C5H5CoN5O3 (P-1): theory against experiment

Volume. Calculations give 9.48 Å³/atom with r2SCAN+rVV10. Experiment gives 10.08 Å³/atom (150 K, diffraction) and 9.97 Å³/atom (294 K, diffraction).